Crystal, Space group, Case, Theory, Remark, Result, experiment
Ba2BiSbO6, R-3, -, vdW-DF-C09, -, E_form -2.34 eV/atom, -
Sn2Nb, "Fddd, no. 70", "+2.4% uniaxial strain along [001], other dimensions held", PBEsol, -, average DOS within approximately ±0.4 eV of the Fermi level 0.541 states/eV per atom; total energy per atom referenced to zero strain 7.367 meV atom⁻¹; longitudinal stress in uniaxial tension (+) or compression (−) 4.304 GPa, -
karelianite (V2O3), -, +1.2% uniaxial strain along [0001], MACE-MPA-0 (machine-learned potential), doubtful: it relaxed to a cell whose proportions differ from the given one's by over 8%, average volume per atom 10.7 Å³/atom, unstrained V2O3 (R-3c): volume 9.86 Å³/atom (diffraction)
In2GeSiO7, "Cm, no. 8", "+3% biaxial strain in the (001) plane, other dimensions held", PBE, -, calculated minimum direct band gap 1.703 eV, -
Al2In2Cr2Lu5, "Pbam, no. 55", -, PBE, -, E_form -0.14 eV/atom, -
Zn2HgCdTe4, "P3m1, no. 156", -, PET-OMAD-S (machine-learned potential), -, average volume per atom 31.2 Å³/atom, -
Ge3Si5, "Cmm2, no. 35", +1.6% uniaxial strain along [010], PBE0@PBE, -, calculated band gap E_g 1.48 eV, -
GaP, "I-4m2, no. 119", -, PBE, -, density 5.001 g/cm³; nearest-neighbor distance averaged over all atoms 2.553 angstrom; unit-cell edge length a 4.916 angstrom; lattice parameter c 2.767 angstrom; shortest interatomic distance involving Ga 2.553 angstrom, "GaP (F-43m): density 4.1297 g/cm³ (single crystal, 300 K)"
ZnCd2MgSe4, "R3m, no. 160", -, HSE06, -, calculated minimum direct band gap 1.962 eV, -
In2BP2As, "Imm2, no. 44", -, PET-OMAD-S (machine-learned potential), -, softest optical mode frequency at q = 0 (negative if unstable) 69.60 cm-1, -
Pr3GaC, Pm-3m, -, PBE+D4+U, -, average DOS within approximately ±0.2 eV of the Fermi level 0.614 states/eV per atom; spin polarization near the Fermi level 3.52 %; maximum site-projected spin moment 1.946 μB, -
AlGaCo, "F-43m, no. 216", -, PBE, -, B_0 116 GPa, -